First-principles data

1. tetragonal ordered W0.5Mo0.5Ni3 (space group #123): r2SCAN modulus of rigidity (G) 105 GPa, Young's modulus E 278 GPa
2. rutile GeO2: r2SCAN modulus of rigidity (G) 149 GPa, Young's modulus E 373 GPa [expt.: shear modulus 150.8 GPa (rutile structure, 298 K, isotropic average), Young's modulus 378 GPa (tetragonal)]
3. tetragonal Sc2BeSi2 (space group #127): PBE modulus of rigidity (G) 73 GPa, Young's modulus E 176 GPa
4. cubic PbO (space group #198): r2SCAN modulus of rigidity (G) 18.2 GPa, Young's modulus E 46 GPa
5. Cd3SnAs2Te2 (space group Pmc21): r2SCAN+rVV10 modulus of rigidity (G) 14 GPa, Young's modulus E 36 GPa
6. trigonal RbCo2TeO6 (space group #149): r2SCAN+rVV10 modulus of rigidity (G) 30 GPa, Young's modulus E 79 GPa
7. LaOs3B2 (space group P6/mmm), no spin: r2SCAN modulus of rigidity (G) 122 GPa, Young's modulus E 317 GPa
8. CuBeS2 (space group I-42d): PBE modulus of rigidity (G) 20 GPa, Young's modulus E 55 GPa
9. TiNiB (space group Pnma): r2SCAN modulus of rigidity (G) 142 GPa, Young's modulus E 354 GPa
10. tetragonal Ba2AuBi (space group #139): r2SCAN+rVV10 modulus of rigidity (G) 16 GPa, Young's modulus E 40 GPa
11. CsCl-type VMn: PBE modulus of rigidity (G) 122 GPa, Young's modulus E 314 GPa
12. D022 VPd3: r2SCAN modulus of rigidity (G) 76 GPa, Young's modulus E 202 GPa [expt.: VPd3 (alloy, Fm-3m): shear modulus 68.5 GPa (ultrasonic sound velocities at 10 MHz)]